DFT results

monoclinic GeS2Se2Sn in #6 / MACE-MPA-0+D3(BJ) (machine-learned potential) / atomic volume 22.5 Å3/atom
hexagonal Au2Th in #191 / PET-OMat-S (machine-learned potential) / atomic volume 22.8 Å3/atom [observed: volume = 22.25 Å³/atom (diffraction)]
monoclinic Al6As3P2Sb in #8 / DFT (PBEsol) / atomic volume 23.0 Å3/atom
rhombohedral AuSbTe2 in #160 / MACE-MPA-0 (machine-learned potential) / atomic volume 29.0 Å3/atom
tetragonal CoNiSi4 in #123 / DFT (PBEsol) / atomic volume 12.6 Å3/atom
rhombohedral COTi2 in #166 / DFT (PBEsol) / atomic volume 9.8 Å3/atom
brannerite-type CdO6V2 in #12 / PET-OMat-S (machine-learned potential) / atomic volume 12.5 Å3/atom [observed: volume = 12.01 Å³/atom (diffraction)]
orthorhombic AgCoCu3 in #44 / EAM (force field) (remark: doubtful: it relaxed to a cell whose proportions differ from the given one's by over 8%) / atomic volume 13.1 Å3/atom
monoclinic Al2As2GaIn3Sb4 in #8 / DFT (PBE) / atomic volume 30.9 Å3/atom
AlIn3N4 in P63mc / DFT (PBEsol) / atomic volume 14.1 Å3/atom
monoclinic HfO4V in #11 / DFT (PBE) / atomic volume 18.3 Å3/atom
Y2TaNbO8 in P-1 / DFT (PBE) / atomic volume 13.4 Å3/atom
cubic AsB / MACE-MPA-0 (machine-learned potential) / atomic volume 13.9 Å3/atom [observed: volume = 13.63 Å³/atom (diffraction)]
orthorhombic CoNiPtSi6 in #44 / DFT (PBE) / atomic volume 14.1 Å3/atom
orthorhombic GeSe2Sn in #26 / rVV10 / atomic volume 26.9 Å3/atom
MgCd4SSe4 in Imm2 / PET-OMAD-S (machine-learned potential) / atomic volume 27.0 Å3/atom